crystal  symmetry  system  functional  volume [Å³/atom]  observed
vacancy-ordered double perovskite cesium hexachlorostannate  -  -  DFT (r2SCAN)  31.9  volume 30.77 Å³/atom (diffraction)
VTaO5  I4mm, tetragonal  -  rev-vdW-DF2  17.0  VTaO5 (Pnma): volume 16.19 Å³/atom (diffraction)
CuAuTi2Si4  P-4m2, tetragonal  -  DFT-PBEsol  14.2  -
AlB5N6  Cm, monoclinic  ε_biax = -2.4% in the (100) plane  PET-MAD-S 1.6 (machine-learned potential)  6.4  -
BaBPF10  P-62m, hexagonal  -  PET-OMAD-S (machine-learned potential)  14.9  -
MoTi  Pm-3m, cubic  -  DFT (r2SCAN)  15.7  -
SnLi4SiP4  Amm2, orthorhombic  12 GPa  DFT-PBEsol  15.1  -
Ga3AlSb2As2  Cm  -  SevenNet-0 (machine-learned potential)  26.6  -